HSE06 hybrid DFT run on tetragonal LaHfTaO6 in P42nm finished: theoretical direct band gap = 4.926 eV
DFT-LDA run on monoclinic CaTi2O5 in C2 finished: theoretical direct band gap = 2.808 eV
r2SCANh run on monoclinic Mg4TaNbN6 in Cm, biaxial ε∥ = +2.4%, (100) plane finished: theoretical direct band gap = 4.030 eV
r2SCAN meta-GGA run on rhombohedral ScAgSSe in R3m finished: theoretical direct band gap = 2.052 eV
rSCAN run on 1T-PtS2 in P-3m1 finished: theoretical direct band gap = 1.036 eV
HSE06 hybrid DFT run on rhombohedral MoSeTe in R3m, biaxial ε∥ = +3%, (0001) plane finished: theoretical direct band gap = 1.533 eV
revPBE0 run on rhombohedral K2LiP in R3m finished: theoretical direct band gap = 1.242 eV
HSE06+D3 run on orthorhombic F in Cmce, external pressure of 3 GPa finished: theoretical direct band gap = 6.351 eV
HSE06 hybrid DFT run on cubic Zn3NF3 in Pm-3m finished: theoretical direct band gap = 4.304 eV
rVV10 run on monoclinic PtCl3I in C2/m, +2.4% biaxial (001) strain at constant perpendicular cell length finished: theoretical direct band gap = 0.437 eV
GW (G0W0@r2SCAN) run on cubic Ba2AlTaO6 in Fm-3m finished: theoretical direct band gap = 5.461 eV
GLLB-SC run on tetragonal BaTiN2 in I-42d finished: theoretical direct band gap = 3.517 eV
r2SCANh run on zinc-blende CdS in F-43m, +4.5% shear strain between [110] and [001] finished: theoretical direct band gap = 2.014 eV [measured: unstrained CdS (cubic, F-43m): band gap 2.5 eV (298 K)]
HSE06+D3 run on tetragonal CCl4 in I-42m finished: theoretical direct band gap = 6.248 eV
GLLB-SC run on monoclinic Cd3ZnS3Te in Pm, biaxial ε∥ = -0.5%, (010) plane finished: theoretical direct band gap = 1.705 eV
optB88-vdW run on BN in F-43m finished: theoretical direct band gap = 8.874 eV [measured: BN (hexagonal (h-BN), P63/mmc): smallest direct gap 6.4 eV (film, 300 K, photocurrent spectroscopy)]
HISS run on trigonal In2AlP3 in P3m1 finished: theoretical direct band gap = 2.431 eV
HSE06 hybrid DFT run on trigonal NaAgPtCl6 in P312 finished: theoretical direct band gap = 2.651 eV
HSE06 hybrid DFT run on monoclinic Pd2Cl5F3 in Cm finished: theoretical direct band gap = 1.276 eV
HSE06 hybrid DFT run on orthorhombic CsRb2MgCl5 in Immm finished: theoretical direct band gap = 6.035 eV
evGW0@r2SCAN run on trigonal Pb2ZnI6 in P-31m finished: theoretical direct band gap = 3.683 eV
evGW0@r2SCAN run on monoclinic BiNbO4 in P2/c, at the lattice parameters of InNbO4 finished: theoretical direct band gap = 3.356 eV [measured: BiNbO4 (P-1): optical gap 3.36 eV (at an unstated temperature, by diffuse reflectance, on a polycrystal)]
HSE06 hybrid DFT run on triclinic SnGe7Si4 in P1, biaxial ε∥ = +1.6%, (001) plane finished: theoretical direct band gap = 0.578 eV
HSE06 hybrid DFT run on rhombohedral BaSrTe2 in R-3m finished: theoretical direct band gap = 2.970 eV